Simulation summary

orthorhombic Fe2Co(0 1 0) surface [Fmmm] (thickness t = 9.9 Å) was studied in PBEsol, where its magnetization M equals 2.3 μB/atom.
Within PET-MAD-S 1.6 (machine-learned potential), the (010) surface of ZrTiSi2 [Pmc21] (5.1 Å film) is found to have a surface energy γ of 2.4 J/m2.
Within r2SCAN, the (110) surface of VCoSi [F-43m] (5.7 Å film) is found to have a workfunction of 4.5 eV.
Within PW91, the (110) surface of HfTiC2 [P4/mmm] (8.9 Å film) (remark: doubtful: it includes the strain energy of another functional's geometry) is found to have a surface energy γ of 1.6 J/m2.
A neutral Al antisite on the Ga site in tetragonal GaAl3P2Sb2 [P-4m2] (32 atoms per supercell) was studied in HSE06@PBE, where its calculated largest Eg near the Fermi energy equals 1.482 eV and its calculated energy separation between the highest filled and lowest empty states equals 1.482 eV.
Within PBEsol, a (1 1 1)-oriented surface of awaruite (FeNi3) (thickness t = 4.0 Å) is found to have a magnetization M of 1.2 μB/atom.
orthorhombic TiVO4(1 0 0) surface [Cmmm] (thickness t = 6.4 Å) was studied in r2SCAN, where its EA equals 5.6 eV.
monoclinic ordered AlW0.5Mo1.5 [P2/m] was studied in SevenNet-0 (machine-learned potential), where its Voigt–Reuss–Hill shear modulus equals 19.56 GPa, its Hill-averaged Young's modulus equals 56.81 GPa, its highest zone-center phonon frequency of the computed cell equals 289.3 cm-1, its Hill-averaged Poisson ratio equals 0.452, its longitudinal sound velocity vl (polycrystalline) equals 4.922 km/s and its S-wave velocity of the polycrystalline material equals 1.456 km/s.
Within PBE+D3(BJ), an isolated sheet of paraguanajuatite (bismuth(III) selenide) (2-layer) is found to have an energy of cleavage of 0.4 J/m2.
cubic BaSnO3 [Pm-3m] was studied in PBEsol, where its V/N equals 14 Å³/atom. In experiments on BaSnO3 (Pm-3m), the volume is 13.87 Å³/atom (diffraction).
Within PBEsol, a slab model of the (110) surface of PdZnAl (~8 Å thick, outermost Zn replaced by Ag) is found to have a calculated bandgap energy of 0.0 eV.
Within LDA, a neutral Sb antisite on the Mg site (site 4 of 7) in orthorhombic Mg14SnSb [Amm2] (32 atoms per supercell) (remark: doubtful) is found to have a density of electronic states g(E) within roughly 0.4 eV on either side of the Fermi level of 0.400 states/eV per atom.
Within LDA, monoclinic ordered RuGe0.5Si0.5(0 0 1) surface [P2_1] (thickness t = 14.5 Å) is found to have a workfunction of 4.8 eV.
Within HSE06, a Si-on-Ga substitution (site 3 of 8) in trigonal Ga4Te2SeS [P3m1] (doped with 12.5% silicon) (remark: doubtful: the moment doesn't fit the electron count, so bands are partly filled on this k-mesh) is found to have a calculated largest Eg near the Fermi energy of 0.297 eV, a calculated energy separation between the highest filled and lowest empty states of 0.000 eV, a total spin moment per cell of 0.623 μ_B and a largest on-site spin moment of 0.091 μ_B.
Within MACE-MPA-0 (machine-learned potential), CsRbO6Cl2 [R3m] is found to have a Voigt–Reuss–Hill shear modulus of 6.52 GPa, a Hill-averaged Young's modulus of 16.87 GPa, a c11 of 37.76 GPa, a c12 of 14.23 GPa, a c13 of 13.48 GPa and a c33 of 9.97 GPa.
Within PBE, a neutral Te vacancy in a sheet of WSeTe (36-atom cell) (remark: doubtful) is found to have an E_vac − E_VBM of 5.2 eV.
The (001) surface of Ta2WSi6 [C222] (13.1 Å film) was studied in PBEsol, where its workfunction equals 4.0 eV.
Within PET-OMAD-S (machine-learned potential), FeB-type titanium monosilicide(0 1 0) surface [Pnma] (thickness t = 5.4 Å) is found to have a surface energy γ of 2.1 J/m2.
Within SevenNet-0+D3(BJ) (machine-learned potential), tetragonal ordered Sc0.75In0.25N(1 0 0) surface [I4/mmm] (thickness t = 11.3 Å) is found to have a surface energy γ of 1.5 J/m2.
Within PBEsol, hexagonal FeCo(11-20) surface [P-6m2] (thickness t = 4.8 Å) (remark: doubtful) is found to have a mean NN distance of 2.306 angstrom, a film thickness (nucleus to nucleus) of 3.489 angstrom and a shortest nearest-neighbor distance of 2.293 angstrom.
Within PBEsol, Sn substituting for Ga in wurtzite GaN [P63mc] (1 in 18) is found to have a cell parameter a of 3.207 angstrom, a length of lattice vector c of 5.238 angstrom, a ⟨dNN⟩ (dopant site, 4-fold coordination) of 2.087 angstrom and a ΔV/V (per-atom volumes) of 2.641 %.
Within r2SCAN, monoclinic MgMnO2 [C2/m] is found to have a largest on-site spin moment of 4.483 μ_B.
Within LDA, a neutral missing O atom in tetragonal zirconium dioxide (O-rich limit, 24-atom supercell) is found to have a formation energy E_f of 6.5 eV.
Within PBEsol, tetragonal ScBS3 [I-4m2] is found to have a V/N of 17 Å³/atom.
A slab model of the (11-20) surface of AuAg (slab thickness ca. 9 Å, Miller indices {110} referred to the underlying cubic lattice) was studied in PBEsol, where its cell parameter a equals 4.959 angstrom, its cell length b equals 4.990 angstrom, its mean NN distance equals 2.793 angstrom and its thickness d from the bottommost to the topmost atom equals 7.135 angstrom.
orthorhombic TaMo2ReS8 [Pmm2] was studied in rev-vdW-DF2, where its density of electronic states g(E) within roughly 0.4 eV on either side of the Fermi level equals 0.413 states/eV per atom.
Within PBE, a neutral Al antisite on the Ni site (14-fold site) in tetragonal IrCo2Ni3Al6 [I4/mmm] (24 atoms per supercell) is found to have a mean outward relaxation of the nearest neighbours around the defect of 0.046 angstrom and a largest host-atom relaxation distance of 0.099 angstrom.
Within PBEsol, a (0001)-oriented surface of hexagonal Ga2Se3 (gallium(III) selenide) [P6_122] (thickness t = 9.6 Å) is found to have a surface energy γ of 0.2 J/m2.
Within PBE+D3(BJ), an isolated sheet of monoclinic Bi5SbSeTe8 [Cm] (thickness 1 layer) is found to have a formation energy from the elements of -0.1 eV per atom.
rhombohedral TiTaC2(11-20) surface [R-3m] (thickness t = 9.3 Å) was studied in PBEsol, where its surface energy γ equals 3.9 J/m2.
Within r2SCAN+D3(BJ)-ATM, A-type yttria is found to have a formation energy from the elements of -3.9 eV per atom. Experiment gives Y2O3 (C-type, Ia-3) a formation enthalpy of -1905 kJ/mol, or -3.949 eV/atom.
TiSn2S6 [C2/m] was studied in PBE+D3(BJ), where its V/N equals 21 Å³/atom.